Simulation summary

When Au<sub>4</sub>PbSb<sub>4</sub>Sn in C2/m is calculated with r2SCAN, the formation enthalpy is -0.03 eV per atom.

We ran r2SCAN+D3(BJ) on AgCuIn<sub>2</sub>Te<sub>4</sub> in I-42m (-1% biaxial strain in the (001) plane) and found that its volume is 31.3 A^3/atom.

When wurtzite BeO (at 2 GPa) is calculated with PBEsol, the volume is 6.8 A^3/atom. As measured, BeO (P63mc) at ambient pressure has a volume of 6.90 Å³/atom (diffraction).

We ran HSE06 on WRuIr2 in I-4m2 (on the lattice of WRuNi2) (remark: without LO-TO splitting) and found that its highest optical phonon frequency at Γ is 252 cm^-1.

When GaIrV in I4mm is calculated with r2SCAN, the volume is 13.8 A^3/atom.

We ran PBEsol on Lu<sub>2</sub>O<sub>2</sub>Te in P-3m1 (-1% biaxial strain in the (10-10) plane) and found that its volume is 17.2 A^3/atom.

When Cu2GaBS4 in I-42m is calculated with MACE-MPA-0 (machine-learned potential), the formation enthalpy is -0.43 eV per atom.

When VFeCoGa in F-43m (-1.6% biaxial strain in the (001) plane) is calculated with PBEsol (remark: without LO-TO splitting), the highest optical phonon frequency at Γ is 261 cm^-1.

We ran HSE06+BSE on H<sub>2</sub>ILa in P-3m1 (+1.8% shear strain between [11-20] and [0001]) and found that its real part of the complex refractive index at 589 nm with excitonic effects is 2.562.

We ran BEEF-vdW on AuIn<sub>2</sub>Pd in Fm-3m and found that its average DOS within approximately ±0.2 eV of the Fermi level is 0.290 states/eV per atom, its avg. Fermi velocity v<sub>F</sub> is 9.694 10⁵ m/s, its Voigt–Reuss–Hill shear modulus is 8.94 GPa, its E<sub>Hill</sub> is 25.82 GPa, its elastic stiffness constant C<sub>11</sub> is 82.24 GPa and its elastic stiffness constant C<sub>12</sub> is 74.42 GPa.

We ran PET-OMat-S (machine-learned potential) on Ba2Au in P-3m1 and found that its volume is 53.3 A^3/atom.

We ran EV93 on NaAg4Br5 in I4/mmm and found that its computed minimum direct energy gap is 2.863 eV.

When CNNb<sub>2</sub>Ta<sub>2</sub> in P-3m1 is calculated with r2SCAN, the ρ<sub>0λ</sub> along c is 10.13 10⁻¹⁶ Ω m².

We ran OFR2 on NNi<sub>3</sub>Pt in Pm-3m and found that its formation enthalpy is -0.08 eV per atom.

When HfO<sub>4</sub>Sr<sub>2</sub> in Pbam (+1.5% biaxial strain in the (001) plane) is calculated with HSE06, the softest optical mode frequency at q = 0 (negative if unstable) is 61.54 cm^-1.

We ran revPBE0 on Cu2CdSnTe4 in I-42m and found that its volume is 31.1 A^3/atom.

We ran BEEF-vdW on MgZnO2 in P4/mmm (+3% uniaxial strain along [110]) and found that its volume is 10.2 A^3/atom.

We ran HSE06 on BiIO<sub>6</sub>Rb<sub>2</sub> in Fm-3m and found that its volume is 15.1 A^3/atom.

When CaMg<sub>2</sub>S<sub>3</sub> in Immm is calculated with r2SCAN, the cell parameter a is 3.779 Å, the b is 5.444 Å, the c lattice constant is 11.37 Å, the density is 2.624 g/cm^3, the mean nearest-neighbour distance is 2.616 Å and the average distance between S and its 6 nearest neighbours is 2.693 Å.

When Cd<sub>2</sub>MgO<sub>4</sub>Zn in Amm2 is calculated with r2SCAN, the cell parameter a is 3.365 Å, the b is 6.718 Å, the c lattice constant is 9.821 Å, the density is 5.662 g/cm^3 and the mean nearest-neighbour distance is 2.033 Å.

When CoGeNb in P6<sub>3</sub>mc is calculated with HSE12s+SOC, the volume is 14.1 A^3/atom.

When Cl in Cmce (at 8 GPa) is calculated with HSE06+BSE, the binding energy of the first direct exciton is 1.447 eV and the real part of the complex refractive index at 589 nm with excitonic effects is 2.463.

When infinite-layer CuO<sub>2</sub>Sr in P4/mmm (+3.6% uniaxial strain along [110]) is calculated with r2SCAN, the average DOS within approximately ±0.2 eV of the Fermi level is 0.182 states/eV per atom, the avg. Fermi velocity v<sub>F</sub> is 6.701 10⁵ m/s, the orientationally averaged unscreened plasma frequency is 4.060 eV, the direction-averaged resistivity scaling figure of merit (ρ<sub>0λ</sub>) is 20.61 10⁻¹⁶ Ω m², the E<sub>strained</sub> − E<sub>unstrained</sub> is 13.68 meV per atom and the tension-positive uniaxial stress is 9.235 GPa.

We ran r2SCAN on AuCu<sub>3</sub>N in Pm-3m and found that its volume is 12.0 A^3/atom.